| formula | symmetry | theory | electronic part of the relative permittivity at the r²SCAN level | lab value |
|---|---|---|---|---|
| CsO$_8$P$_3$ | P1 | r²SCAN | 2.14 | - |
| kononovite (FMgNaO$_4$S) | - | r²SCAN | 2.26 | - |
| Cl$_6$SiTl$_2$ | Fm$\bar{3}$m | r²SCAN | 3.77 | - |
| K2NiF4-type Rb2MgF4 | I4/mmm | r²SCAN | 2.09 | - |
| CuF$_4$K | I4/mcm | r²SCAN | 2.29 | - |
| β-MgCl2 | P-3m1 | r²SCAN | 2.79 | - |
| PTeO3F3 | Cc | r²SCAN | 2.28 | - |
| La$_2$S$_2$Se | Pnma | r²SCAN | 7.11 | - |
| Ba$_3$CaO$_9$Ta$_2$ | P$\bar{3}$m1 | r²SCAN | 4.21 | - |
| chalcopyrite CuGaS$_2$ | - | r²SCAN | 7.33 | electronic permittivity 6.15 (298 K) |
| KPbO(BO3) | P21/m | r²SCAN | 3.48 | - |
| Cu$_2$LuTe$_4$Y | P2/m | r²SCAN | 10.72 | - |
| BeLiRbF$_{4}$ | Pna2$_{1}$, No. 33 | r²SCAN | 1.83 | - |
| Ca$_3$Mg$_5$O$_{16}$Si$_4$ | Pm | r²SCAN | 2.75 | - |
| Ba$_3$Hf$_2$O$_7$ | I4/mmm | r²SCAN | 4.16 | - |
| BCuS$_2$ | Pca2$_1$ | r²SCAN | 7.76 | - |
| B1 BaO | - | r²SCAN | 3.89 | electronic permittivity 3.83 (rocksalt) |
| BBaF$_3$O | P2$_1$/c | r²SCAN | 2.42 | - |
| AgIn$_5$Se$_8$ | P$\bar{4}$2m | r²SCAN | 7.12 | - |
| H$_2$InRb | Cmcm | r²SCAN | 5.46 | - |
| rocksalt CsF | Fm$\bar{3}$m | r²SCAN | 2.29 | electronic permittivity 2.16 (293 K) |
| IOY | P4/nmm | r²SCAN | 4.66 | - |
| InS$_4$ScZn | Imma | r²SCAN | 6.73 | - |
| BaN$_4$P$_2$ | I$\bar{4}$m2 | r²SCAN | 3.75 | - |
| NaSbSe$_2$ | P2$_1$/c | r²SCAN | 9.49 | - |
| defect chalcopyrite Ga$_2$S$_4$Zn | I$\bar{4}$ | r²SCAN | 5.50 | - |
| Be$_3$Hf$_2$O$_7$ | P$\bar{4}$2$_1$m | r²SCAN | 4.02 | - |
| B$_3$FO$_4$ | Fdd2 | r²SCAN | 2.00 | - |
| Mg$_2$P$_2$Pb | P$\bar{3}$m1 | r²SCAN | 12.94 | - |
| LaNa$_5$O$_{24}$P$_8$ | P422 | r²SCAN | 2.51 | - |
| KNa$_2$P$_2$Rb$_3$ | P3m1 | r²SCAN | 5.81 | - |
| MgCd3Se4 | I-42m | r²SCAN | 5.75 | - |